Crystal & Symmetry & System & measured & Functional & Mean atomic volume [Å^3/atom] \\
\hline
GaAlHf₆N & P3m1, #156 & - & - & PET-OMat-S (machine-learned potential) & 18 \\
Zn₂Cu₂Sr₃Sb₄ & P3̄m1, #164 & - & - & LDA & 25 \\
MgMnRhPt & F-43m & - & - & HSE06 & 15 \\
Bi2RuAlO6 & R-3 & +0.5% biaxial strain in the (0001) plane & - & r2SCAN & 12 \\
SnPb₄S₂Se₃ & R3̄m, #166 & - & - & PBEsol & 27 \\
Sn₂Ge₂SeTe₃ & Cm, #8 & - & - & PET-OMAD-S (machine-learned potential) & 28 \\
AgLiC₂ & P6̄m2, #187 & +3% isotropic strain within the (0001) plane & - & MACE-MPA-0 (machine-learned potential) & 19 \\
Ti₆Co₅ & Immm, #71 & - & - & r2SCAN+rVV10 & 13 \\
CsRbIrCl4Br2 & I-4m2 & - & - & MACE-MPA-0 (machine-learned potential) & 33 \\
Ni₆FeW & P4/mmm, #123 & - & - & EAM (force field) & 11 \\
AuPt₂NiSc₄ & R3̄m, #166 & - & - & PET-OMat-S (machine-learned potential) & 18 \\
nickel tungstate & P2/c, #13 & parallel magnetic moments & NiWO4 (P2/c): volume 10.65 Å³/atom (diffraction) & r2SCAN & 11 \\
La2Pd4Ga3Si & P-4m2 & - & - & r2SCAN & 19 \\
TlHg₂CuSe₄ & Cm, #8 & - & - & PET-OMAD-S (machine-learned potential) & 27 \\
Cd₃PbSeTe₃ & Pmm2, #25 & +0.5% isotropic strain within the (001) plane & - & HSE06 & 37 \\
BaAg2 & Cmmm & - & BaAg2 (Imma): volume 27.99 Å³/atom (293 K, diffraction) & r2SCAN+rVV10 & 29 \\